Computed values

LiPtF₆ [R3̄] by SevenNet-l3i5 (machine-learned potential) → volume per atom 13.1 Å³/atom
GeSi₄C₄Sn [P3m1] by GFN1-xTB (tight binding) → volume per atom 13.6 Å³/atom
NiCu5 [C2/m], +1% biaxial strain in the (001) plane by r²SCAN → volume per atom 11.4 Å³/atom
InAl₂Sb₃ [P3m1], under 3 GPa pressure by PBEsol → volume per atom 29.4 Å³/atom
cubic Laves phase SrPd2 [Fd-3m] by PBE → volume per atom 20.8 Å³/atom [experiment: volume = 19.97 Å³/atom (diffraction)]
Au2ZnGeS4 [I-42m], at 1.5 GPa by PBEsol → volume per atom 20.5 Å³/atom
Pd (palladium) [Im3̄m] by PET-OMat-S (machine-learned potential) → volume per atom 15.4 Å³/atom [experiment: Pd (Fm-3m): volume = 14.75 Å³/atom (diffraction)]
ZrTi₃Si₄ [Pm], biaxial ε_∥ = +2.4%, (100) plane by PET-MAD-S 1.6 (machine-learned potential) → volume per atom 16.2 Å³/atom
KSnO₃ [P4mm] by PBEsol → volume per atom 16.4 Å³/atom
Pb₄AsTe₂Br [P1̄], C2/m site ordering by PBE → volume per atom 33.8 Å³/atom
rock-salt carborundum by rev-vdW-DF2 → volume per atom 8.3 Å³/atom [experiment: SiC (R3m): volume = 10.33 Å³/atom (diffraction)]
Sn₂SbAuTe₅ [P3m1] by LDA → volume per atom 28.0 Å³/atom
Ti₂N (dititanium nitride) [P3̄m1] by SevenNet-0 (machine-learned potential) → volume per atom 12.4 Å³/atom [experiment: Ti2N (I41/amd): volume = 12.58 Å³/atom (diffraction)]
BaLi₂ [P6/mmm] by r²SCAN → volume per atom 38.3 Å³/atom
Cs₂Na₂Sb₂O₅ [Cm], biaxial ε_∥ = +2%, (010) plane by PBE → volume per atom 26.7 Å³/atom
CuCoNi₂ [P6̄m2] by PET-OMat-S (machine-learned potential) → volume per atom 11.0 Å³/atom